Computed values

We ran r2SCAN+rVV10 on Cd at the Sn position in SnZnAgZr (space group Pmmm, orthorhombic) (1 in every 8 substituted) and found that its substitution energy is 0.72 eV.
When the (001) face of Ni$_3$Ir$_8$ (space group C2/m, monoclinic) (9.3 Å thick film) is calculated with optB88-vdW, the work function is 4.55 eV.
When Hf at the Ti position in Ti$_2$Si$_3$C$_5$ (space group I$\bar{4}$m2, tetragonal) (1 in every 10 substituted) is calculated with PBEsol (remark: doubtful: the cell isn't fully relaxed), the substitution energy is 0.15 eV.
We ran rVV10 on a sheet of ScSbSeTe2 (space group C2/m) (2 layers) and found that its cleavage energy is 0.40 J/m2.
When a neutral vacancy on the Nb sublattice (next to 4 Nb and 4 Ti) in Nb$_3$Ti (space group Fm$\bar{3}$m, cubic) (32-site supercell, μ_Ti at the Ti-rich limit) is calculated with PBEsol (remark: doubtful), the defect formation energy is 2.37 eV.
When the (100) face of Zn$_2$Pd$_2$Ca (space group I4/mmm, tetragonal) (8.2 Å thick film) is calculated with PBEsol, the surface energy is 1.16 J/m2.
When Cu at the Hg position in SnHgTl$_2$Se$_4$ (space group I$\bar{4}$2m, tetragonal) (1 in every 4 substituted) is calculated with HSE06, the calculated widest gap near the Fermi level is 1.155 eV and the calculated gap between filled and empty levels is 0.000 eV. As measured, undoped SnHgTl2Se4 (I-42m) has a band gap of 1.26 eV.
When the (010) face of RuTaTi$_4$ (space group C2/m, monoclinic) (4.5 Å thick film) is calculated with r2SCAN, the work function is 4.26 eV.
We ran r2SCAN+rVV10 on a neutral vacancy on the Pt sublattice in a sheet of Pt$_2$MnSe$_6$ (calculated in a cell of 27 atoms) and found that its net spin moment of the cell is 9 μB and its largest spin moment on one atom is 3.389 μB.
When Nb2Mn3Si (space group P63/mmc) is calculated with LDA, the density of states within about 0.4 eV of the Fermi level is 1.174 states/eV per atom, the spin polarisation near the Fermi level is 38.49 % and the largest spin moment on one atom is 0.931 μB.
When a neutral vacancy on the Y sublattice in a sheet of YHBrI (calculated in a cell of 36 atoms) is calculated with HSE06, the height between the outermost atoms is 4.041 Å, the mean outward shift of the defect site's first shell of neighbours is -0.116 Å and the largest shift of a host atom is 0.531 Å.
We ran HSE06 on Si at the As position in TiBaAs$_2$O$_8$ (space group C2/m, monoclinic) (1 in every 8 substituted) (remark: doubtful: two programs disagree under PBEsol) and found that its substitution energy is -2.33 eV.
When a neutral vacancy on the Ni sublattice (5-fold site) in Ni$_3$YSi$_3$ (space group I4/mmm, tetragonal) (pure-element reservoirs, 28-atom supercell) is calculated with PBEsol, the defect formation energy is 2.22 eV.
We ran HSE06 on neutral interstitial Cu in AlCu$_2$Ca (space group R$\bar{3}$m, rhombohedral) (pure-element reservoirs, 32-atom supercell) (remark: doubtful: it includes the strain energy of another functional's geometry) and found that its defect formation energy is 0.70 eV.
When IrBa$_2$O$_6$ (space group Fm$\bar{3}$m, cubic) is calculated with r2SCAN, the energy of formation is -1.74 eV/atom.
We ran HSE06+D3(BJ) on Ga at the Sn position (next to 6 S) in Sn$_5$S$_6$Se$_4$ (space group Cm, monoclinic) (1 in every 10 substituted) and found that its substitution energy is 0.96 eV.